Calculated properties

Compound; Symmetry; System; experiment; Theory; Remark; Result
orthorhombic BeHgZnTe3; Imm2; -; -; PET-OMat-S (machine-learned potential); -; bulk modulus 43 GPa
rhombohedral AgCuAl2; R3m; -; -; HSE06; -; atomic volume 15 Å3/atom
cubic Tl3VSe4; I-43m; -; -; LDA; -; calculated minimum direct band gap 1.446 eV
orthorhombic Pd3Cu5; Cmmm; +2.4% uniaxial strain along [001]; -; PBEsol; -; "electronic DOS in a window of about ±0.2 eV centered on the Fermi energy 0.432 states/eV per atom; E_strain 1.632 meV per atom; uniaxial stress σ (positive in tension) 1.741 GPa"
monoclinic LaYTl2Te4; P2/m; -; -; BEEF-vdW; -; formation enthalpy -1.1 eV/atom
rhombohedral InAl3As2Sb2; R3m; at 1.5 GPa; -; PBEsol; -; atomic volume 27 Å3/atom
MgTiN2; R-3m; -; -; PBEsol; -; formation enthalpy -1.5 eV/atom
tetragonal HgZnTe2; P-4m2; -3% biaxial strain in the (001) plane; -; PBEsol; -; atomic volume 30 Å3/atom
triclinic Sn3Pb5O12; P1; -; -; PBEsol; doubtful; static dielectric constant ε0 27
tetragonal AlRh; I41/amd; -; -; LDA; -; "electronic DOS in a window of about ±0.2 eV centered on the Fermi energy 0.797 states/eV per atom; average Fermi velocity 4.074 10⁵ m/s"
LaScPd2; P4/mmm; -; -; PBEsol; -; formation enthalpy -0.8 eV/atom
monoclinic Ag4PbSiS6; Cm; -; -; PBEsol; -; "speed of sound (shear waves, polycrystal) 1.526 km/s; θD from elastic constants 182.1 K"
tetragonal magnesium boron nitride; P4/mmm; -; -; PBEsol; -; "isotropic shear modulus μ (Hill approximation) 50.80 GPa; polycrystalline Young's modulus (Hill) 133.4 GPa; elastic stiffness c11 277.3 GPa; elastic stiffness c12 21.83 GPa; elastic stiffness c13 51.57 GPa"
tetragonal Sc2RuIn; P4/mmm; -; volume 19.23 Å³/atom (293 K, diffraction); SG4; -; atomic volume 19 Å3/atom
AlGaSTe2; Cc; -; -; PBEsol; -; formation enthalpy -0.5 eV/atom
MnNiF6; R-3; -; -; PBEsol; -; calculated electronic band gap 0.9 eV
orthorhombic CaMgSn2O6; Imm2; -; -; r2SCAN; -; "length of lattice vector a 5.653 Å; unit-cell parameter b 7.817 Å; c lattice constant 5.399 Å; ρ_calc 5.537 g cm⁻³; average nearest-neighbor distance 2.071 Å"
tetragonal ZnIn2SnAs4; I-42m; -; -; PBEsol; -; "lowest zone-centre optic mode frequency (negative when imaginary) 53.15 1/cm; lattice thermal conductivity (κxx + κyy + κzz)/3 at 300 K 14.99 W/mK; lattice thermal conductivity κ⊥ (normal to c) at 300 K 14.71 W/mK; lattice thermal conductivity parallel to c (300 K) 15.55 W/mK; average lattice thermal conductivity of the isotopically pure crystal at 300 K 15.15 W/mK"
cubic Ir3In; Pm-3m; -; -; optB86b-vdW; doubtful; average Fermi velocity 3.162 10⁵ m/s
Y2In2S; R-3m; +2% biaxial strain in the (0001) plane; -; HSE06; -; "electronic DOS in a window of about ±0.2 eV centered on the Fermi energy 0.493 states/eV per atom; E_strain 5.284 meV per atom; average in-plane stress (σxx + σyy)/2 (tensile > 0) 1.505 GPa"
monoclinic Mg2Cd2Se3Te; Pm; -; -; PBEsol; -; "speed of sound (shear waves, polycrystal) 1.735 km/s; θD from elastic constants 190.2 K"
C49 TiSi2; Cmcm; -; -; PBEsol; -; lowest zone-centre optic mode frequency (negative when imaginary) 196.7 1/cm
cubic MgPd2Sn; Fm-3m; -; -; PBEsol+D3(BJ)-ATM; -; "electronic DOS in a window of about ±0.2 eV centered on the Fermi energy 0.342 states/eV per atom; average Fermi velocity 9.903 10⁵ m/s"
AlBN2; P-4m2; at 4 GPa; -; r2SCAN; -; calculated electronic band gap 3.2 eV
Nb3Te2; I4/mmm; +2% biaxial strain in the (001) plane, other dimensions held; -; rVV10; -; lowest zone-centre optic mode frequency (negative when imaginary) 44.52 1/cm
YbCo2; Fd-3m; +1% biaxial strain in the (001) plane; -; PBEsol+SOC; 4f levels left out; calculated electronic band gap 0.0 eV
tetragonal SrHgIn2Ge; I4mm; -0.8% biaxial strain in the (110) plane; -; mBEEF; -; atomic volume 26 Å3/atom
V4ZnC2Sb; P-6m2; -; -; r2SCAN; -; "ρ_calc 6.774 g cm⁻³; average nearest-neighbor distance 2.216 Å; length of lattice vector a 3.059 Å; c lattice constant 12.55 Å; average Zn-site bond length (12 nearest neighbors) 2.905 Å"
Li3Lu2ScTe6; P-31m; -; -; WC; -; formation enthalpy -1.2 eV/atom
monoclinic CuAg2C3N3SeS2; Cm; -; -; LDA; -; "mh* (harmonic average over directions) 0.564 m_0; excess enthalpy over a mechanical mixture of Cm CuAg2C3N3S3 and Cm CuAg2C3N3Se3 -1.362 meV per atom"
tetragonal Sn3Si2; I41/amd; -; -; HISS; -; atomic volume 28 Å3/atom
tetragonal Ba4PTe2I; I4/mmm; -; -; WC; -; calculated minimum direct band gap 0.862 eV